Simulation summary

- ZrTa₂Si₆ (C222): MACE-MPA-0 (machine-learned potential) (remark: without LO-TO splitting) highest phonon wavenumber at q = 0 (without LO–TO splitting) 380 cm^-1
- GeZr₂O₆ (C222): PBE+U (remark: without LO-TO splitting) highest phonon wavenumber at q = 0 (without LO–TO splitting) 946 cm^-1
- TiSiC₂ (P6₃mc): SevenNet-0 (machine-learned potential) (remark: without LO-TO splitting) highest phonon wavenumber at q = 0 (without LO–TO splitting) 757 cm^-1
- B1 KF, uniaxial strain ∥ [001]: -2%: PBE+D3(BJ) (remark: without LO-TO splitting) highest phonon wavenumber at q = 0 (without LO–TO splitting) 215 cm^-1 [experimental value: unstrained KF (Fm-3m): highest zone-centre phonon 185.8 cm⁻¹]
- MgNa₂Se₂ (Ibam): DFT-PBEsol (remark: without LO-TO splitting) highest phonon wavenumber at q = 0 (without LO–TO splitting) 355 cm^-1
- V₃NbO₈ (Cmmm): CHGNet 0.3.0 (machine-learned potential) (remark: without LO-TO splitting) highest phonon wavenumber at q = 0 (without LO–TO splitting) 721 cm^-1
- WSeTe, sheet, +4.5% biaxial strain in its plane: DFT (r2SCAN) (remark: without LO-TO splitting) highest phonon wavenumber at q = 0 (without LO–TO splitting) 267 cm^-1
- ordered SrBr₁.₅I₀.₅ (P6̄m2), +2.25% biaxial strain parallel to (101̄0): DFT (LDA) (remark: without LO-TO splitting) highest phonon wavenumber at q = 0 (without LO–TO splitting) 162 cm^-1